According to optB88-vdW, Pb2Si2GeC3 [Fmm2, no. 42] (remark: doubtful: it includes the strain energy of another functional's geometry) has an enthalpy of formation of 0.73 eV per atom. At the MACE-MPA-0 (machine-learned potential) level, aluminum monoxycarbide (Al2CO) [P-6m2, no. 187] shows an enthalpy of formation of -1.30 eV per atom. At the TPSS level, BaSr2Ti3O9 [P-3m1, no. 164] (remark: doubtful: it includes the strain energy of another functional's geometry) shows an enthalpy of formation of -3.18 eV per atom. At the r²SCAN level, SnSiGe2O8 [P-1, no. 2] shows an enthalpy of formation of -2.07 eV per atom. At the LDA level, zinc blende indium antimonide [F-43m, no. 216] (remark: doubtful: it includes the strain energy of another functional's geometry) shows an enthalpy of formation of -0.09 eV per atom. Experimentally, it has a formation enthalpy of -30.5 kJ/mol (zincblende, 300 K). At the WC level, a 2D sheet of PbSnBr4 [C2/m, no. 12] (1L) (remark: doubtful: it includes the strain energy of another functional's geometry) shows an enthalpy of formation of -1.00 eV per atom. According to PBE, barium zirconate (BaZrO3) [Imma, no. 74] (remark: doubtful: it includes the strain energy of another functional's geometry) has an enthalpy of formation of -3.27 eV per atom. When BaZrO3 (Pm-3m) is measured, the formation enthalpy is -1780 kJ/mol (298 K, Barin's thermochemical tables). At the PBE+D3(BJ) level, SiGe3N4O2 [P1, no. 1] (remark: doubtful: it includes the strain energy of another functional's geometry) shows an enthalpy of formation of -0.85 eV per atom. According to SevenNet-l3i5 (machine-learned potential), BaPbTi2O6 [Imm2] has an enthalpy of formation of -2.70 eV per atom. According to MACE-MPA-0 (machine-learned potential), InGa4PAs4 [Cm, no. 8] has an enthalpy of formation of -0.33 eV per atom. At the PBEsol level, In6Al2P6SbAs [Cm, no. 8] shows an enthalpy of formation of -0.26 eV per atom. According to PBEsol, Ge7C [P-43m, no. 215] (remark: doubtful: it includes the strain energy of another functional's geometry) has an enthalpy of formation of 0.31 eV per atom. At the MACE-MPA-0 (machine-learned potential) level, SnC2Si2 [Cm, no. 8] shows an enthalpy of formation of 0.43 eV per atom. At the SCAN level, MgCd2S3 [Imm2, no. 44] (remark: doubtful: it includes the strain energy of another functional's geometry) shows an enthalpy of formation of -1.07 eV per atom. According to PBE, GaAlB2N4 [Cm, no. 8] (remark: doubtful: it includes the strain energy of another functional's geometry) has an enthalpy of formation of -0.63 eV per atom. According to PET-OMAD-S (machine-learned potential), a 2D sheet of ReMoS2Se2 [C2/m, no. 12] (1L) (remark: doubtful: it includes the strain energy of another functional's geometry) has an enthalpy of formation of -0.55 eV per atom. According to PBE, Au3In [Pmmn] (remark: doubtful: it includes the strain energy of another functional's geometry) has an enthalpy of formation of -0.10 eV per atom. At the LDA level, Fe2Co3Ni3 [P-4m2, no. 115] (remark: doubtful: it includes the strain energy of another functional's geometry) shows an enthalpy of formation of -0.01 eV per atom. At the PBE level, a 2D sheet of Nb2PdS6 shows an enthalpy of formation of -0.85 eV per atom. At the PBE level, In3Al2P5 [Imm2] shows an enthalpy of formation of -0.38 eV per atom. At the revTPSS level, Fe3NiO4 [Pm-3m] (remark: doubtful: it includes the strain energy of another functional's geometry) shows an enthalpy of formation of -0.81 eV per atom. According to r²SCAN, Ta3WMo2 [Amm2, no. 38] has an enthalpy of formation of -0.09 eV per atom. At the r²SCAN+rVV10 level, Ta2WMoP4 [Cm] (remark: doubtful: it includes the strain energy of another functional's geometry) shows an enthalpy of formation of -0.78 eV per atom. According to PET-MAD-S 1.6 (machine-learned potential), Mo2S3Te [Cm, no. 8] (remark: doubtful: it includes the strain energy of another functional's geometry) has an enthalpy of formation of -0.80 eV per atom.